Compound  Symmetry  Case  Functional  Remark  Result  experimental value
half-Heusler titanium cobalt antimonide  F-43m, cubic  at 6 gigapascals  r2SCAN+rVV10  -  harmonic average of the effective mass of holes over crystal directions 0.712 mₑ  TiCoSb (half-Heusler C1b, F-43m) at ambient pressure: hole mass = 1.9 m_e (single crystal, heavy holes, ARPES)
NaTa3O8  Pmmn  -2.4% uniaxial strain along [010]  GGA-PBEsol  doubtful  harmonic average of the effective mass of holes over crystal directions 2.659 mₑ  -
wurtzite zinc sulfide  P6_3mc, hexagonal  +3% strain applied along the [1-100] axis  GGA-PBE  -  harmonic average of the effective mass of holes over crystal directions 0.452 mₑ; E(ε) − E(0) 4.646 meV per atom; uniaxial stress (tension positive) 2.631 GPa  unstrained ZnS (P63mc): hole mass = 1.4 m_e (along c, top)
lutetium scandate  P3m1, trigonal  -  WC  -  harmonic average of the effective mass of holes over crystal directions 0.852 mₑ  -
TaNbO5  P1, triclinic  -  r2SCAN+D3(BJ)-ATM  -  harmonic average of the effective mass of holes over crystal directions 2.046 mₑ  -
HgZn2S2Se  Imm2, orthorhombic  -  GGA-PBEsol  -  harmonic average of the effective mass of holes over crystal directions 0.177 mₑ  -
BaSrTi2O6  I4mm  -  GGA-PBEsol  doubtful  harmonic average of the effective mass of holes over crystal directions 1.159 mₑ  -
ordered AlSe0.5S0.5  P-6m2, hexagonal  -  r2SCAN+rVV10  -  harmonic average of the effective mass of holes over crystal directions 0.530 mₑ  -
Sc2Ti2O7  C2/m, monoclinic  +0.75% strain applied along the [100] axis  r²SCAN  doubtful  harmonic average of the effective mass of holes over crystal directions 1.416 mₑ  -
Ba2LaFeO6  Fm-3m, cubic  -  GGA-PBE  doubtful  harmonic average of the effective mass of holes over crystal directions 1.702 mₑ  -
MoSeTe  P-6m2  -  rev-vdW-DF2  doubtful  harmonic average of the effective mass of holes over crystal directions 0.919 mₑ  -
ordered PbS0.5Te0.25Se0.25  Pm, monoclinic  -  r²SCAN  -  harmonic average of the effective mass of holes over crystal directions 0.230 mₑ  -
GaAl5As6  Pmm2, orthorhombic  +2% strain applied along the [010] axis  DFT-LDA  -  harmonic average of the effective mass of holes over crystal directions 0.193 mₑ  -
scheelite-type sodium perrhenate  -  at the lattice parameters of AgReO4  RPBE  doubtful  harmonic average of the effective mass of holes over crystal directions 5.128 mₑ  -
KAgH2O2  Pm  -  PBE+D3(BJ)  doubtful: it relaxed to a cell whose proportions differ from the given one's by over 8%  harmonic average of the effective mass of holes over crystal directions 3.017 mₑ  -
matlockite-type BaFCl  -  at 0.5 gigapascals  rSCAN  -  harmonic average of the effective mass of holes over crystal directions 1.584 mₑ  -
h-BN  P63/mmc  +3% biaxial strain in the (0001) plane, other dimensions held  non-SCC DFTB+LJ (tight binding)  doubtful  harmonic average of the effective mass of holes over crystal directions 1.075 mₑ  -
ordered Sc0.6Al0.4N  C2/m, monoclinic  -  r²SCAN  -  harmonic average of the effective mass of holes over crystal directions 0.438 mₑ  -
ordered Sn0.5Ge0.5Se  Pmc2_1, orthorhombic  +2% uniaxial deformation along [100], cell otherwise fixed  rev-vdW-DF2  -  harmonic average of the effective mass of holes over crystal directions 0.392 mₑ; E(ε) − E(0) 2.147 meV per atom; uniaxial stress (tension positive) 1.412 GPa  -
Pb3ZrTi2O9  P4mm, tetragonal  -  DFT-LDA  -  harmonic average of the effective mass of holes over crystal directions 0.603 mₑ  -
LuTa3O9  P2_1/m, monoclinic  biaxially strained by -2.25% in the (100) plane  GGA-PBEsol  doubtful  harmonic average of the effective mass of holes over crystal directions 1.660 mₑ  -
V2MoO8  -  sheet, +0.5% uniaxial strain along a shortest lattice vector  r²SCAN  -  harmonic average of the effective mass of holes over crystal directions 5.472 mₑ; E(ε) − E(0) 0.173 meV per atom; uniaxial stress (tension positive) 0.323 N/m  -
LiCuIn2Se4  I-4  -  MS2  -  harmonic average of the effective mass of holes over crystal directions 0.329 mₑ  -
ScMg2TaO6  Fm-3m, cubic  -  DFT-LDA  doubtful  harmonic average of the effective mass of holes over crystal directions 1.514 mₑ  -
Mg2TiSiO6  Cm, monoclinic  -  DFT-LDA  doubtful  harmonic average of the effective mass of holes over crystal directions 3.828 mₑ  -
Sr3Hf2SnO9  P4/mmm, tetragonal  -  GGA-PBEsol  -  harmonic average of the effective mass of holes over crystal directions 1.285 mₑ  -
ordered W0.75Mo0.25S1.25Se0.75  Pm, monoclinic  at 6 gigapascals  GFN1-xTB (tight binding)  -  harmonic average of the effective mass of holes over crystal directions 0.533 mₑ  -
ordered Cd0.5Zn0.5WO4  P2, monoclinic  biaxially strained by -3% in the (001) plane  vdW-DF-cx  doubtful  harmonic average of the effective mass of holes over crystal directions 1.335 mₑ  -
GaAsP2Se6  R3, rhombohedral  -  DFT-LDA  -  harmonic average of the effective mass of holes over crystal directions 0.410 mₑ  -
Ba3HfTi2O9  P4mm, tetragonal  -  RPBE  -  harmonic average of the effective mass of holes over crystal directions 1.248 mₑ  -
WMoSe2Te2  P-6m2  +1.5% biaxial strain in the (0001) plane  PBE+D3(BJ)  doubtful  harmonic average of the effective mass of holes over crystal directions 0.868 mₑ  -
Ag2GaAlS4  Aem2  -  GGA-PBE  doubtful  harmonic average of the effective mass of holes over crystal directions 0.963 mₑ  -